Computed values

Calculations on Ti2GaAl5Ge (space group I-4m2) with r²SCAN yield a density of 4.33 g/cm³, an energy above competing phases of 32 meV/atom, a cohesive energy of 4.14 eV/atom and a states at Fermi level of 0.29 per eV per atom.
With r²SCAN, we obtain for Sr3In (space group Fm-3m) a shear modulus of 10 GPa and a Young's modulus of 25 GPa.
With HSE06, we obtain for RbLiO (space group P6_3/mmc) a volume of 15.3 Å³/atom. In the lab, RbLiO (Pnma) shows a volume of 17.11 Å³/atom (diffraction).
With r²SCAN, we obtain for Ir2Ga2Si (space group Pbcn) a formation energy of -0.57 eV/atom.
With HSE06, we obtain for InAl4N5 (space group Cc) a formation energy of -1.16 eV/atom.
Calculations on the (101) surface plane of CsMgBi (space group Pnma) with r2SCAN+rVV10 yield a surface energy of 0.28 J/m2.
With r²SCAN, we obtain for the (001) surface plane of NiCu26Ge3 (space group Pm) (remark: on the first side of (001), O next to Cu, H to Cu and Ni) a barrier to splitting gaseous H2O in r2SCAN of 0.27 eV, a barrier to splitting adsorbed H2O in r2SCAN of 0.74 eV, a transition-state energy for splitting H2O in r2SCAN of 0.27 eV and an energy of H2O's fragments side by side in r2SCAN of -0.71 eV.
Calculations on Ti2SiN (space group P6_3/mmc) with r²SCAN yield a net magnetic moment of 0.00 μB/atom.
With the study of adsorption in HSE06 (starting from r2SCAN+rVV10's structures), we obtain for the (001) surface of ScSb3Se6 (space group P21/c) (slab: large) an adsorption energy of CO by HSE06 of -0.46 eV.
Calculations on TlBaSnTaO6 (space group F-43m) with HSE06 yield a formation energy of -2.25 eV/atom.
With r2SCAN+rVV10, we obtain for the (001) surface of Na2Ca3Co8Ge8 (space group I4/mmm) (no spin) a work function of 2.32 eV.
With r2SCAN+rVV10, we obtain for the (0001) surface of Cs2Au (space group P-3m1) a surface energy of 0.12 J/m2.
Calculations on RhCuAs (space group P4/nmm) with r²SCAN yield a volume of 14.0 Å³/atom.
With r²SCAN, we obtain for Li4Ta3Mo4Re3N16 (space group Amm2) a density of 9.71 g/cm³, an energy above competing phases of -30 meV/atom and a cohesive energy of 5.94 eV/atom.
With RPBE, we obtain for the (010) surface plane of Fe2AlB2 MAB phase (slab: large) an adsorption energy of Cl by RPBE of -1.56 eV, an adsorption energy of OH by RPBE of -1.31 eV and an adsorption energy of Cl less that of OH by RPBE of -0.25 eV.
Calculations on cadmium orthosilicate (Cd2SiO4) (space group Pnma) with r²SCAN yield a shear modulus of 43 GPa and a Young's modulus of 115 GPa.
Calculations on BeRh2O4 (space group Fd-3m) with r²SCAN yield a shear modulus of 104 GPa and a Young's modulus of 270 GPa.
With r²SCAN, we obtain for Zn2PtO4 (space group P1) a computed band gap of 1.40 eV.
Calculations on BaBeO2 (space group R-3c) with HSEsol yield a computed band gap of 5.15 eV.
Calculations on the (010) surface of Cs13NaMgGe16 (space group P21/c) with r²SCAN (remark: perhaps lowered by a distortion) yield a surface energy of 0.23 J/m2.
Calculations on tetraarsenic triselenide (As4Se3) (space group Pnma) with HSE06 yield a computed band gap of 2.03 eV.
With r2SCAN+rVV10, we obtain for BaCaTe2 (space group R-3m) a formation energy of -1.99 eV/atom.
Calculations on the (22-1) surface plane of ScTi5N4 (space group P-1) with GGA-PBEsol yield a surface energy of 1.80 J/m2.
Calculations on ordered Cs0.5Rb0.5LaThTiO6 (space group P1) with r²SCAN yield a net magnetic moment of 0.00 μB/atom.
Calculations on BaCoO2 (space group Cmmm) with r2SCAN+U yield a density of 6.13 g/cm³ and an energy above competing phases of 94 meV/atom.
Calculations on the (001) surface of La2Pd2Al (space group Immm) with RPBE yield an adsorption energy of N by RPBE of -0.99 eV.
Calculations on Ca2Pd3O8 (space group C2/m) with r²SCAN yield a formation energy of -1.44 eV/atom.
With HSE06, we obtain for AgBi2SbO4(TeO3)2 (space group P-1) a volume of 14.9 Å³/atom.
With HSE06, we obtain for LaY2Ag3F12 (space group P3) a computed least direct gap of 4.79 eV and a computed band gap with spin-orbit coupling of 4.60 eV.
With r²SCAN, we obtain for the (0001) surface plane of MnPd6Bi (space group R-3m) (remark: on (0001), with the saddle 0.27 eV below the gas) a barrier to splitting gaseous H2S in r2SCAN of 0.00 eV.
Calculations on RbSr3Cu11GaO16 (space group Cm) with HSE06 yield a computed least direct gap of 2.80 eV, a density of 5.03 g/cm³ and an energy above competing phases of 50 meV/atom.
Calculations on MgGaF5 (space group C2/c) with r²SCAN yield a formation energy of -3.26 eV/atom.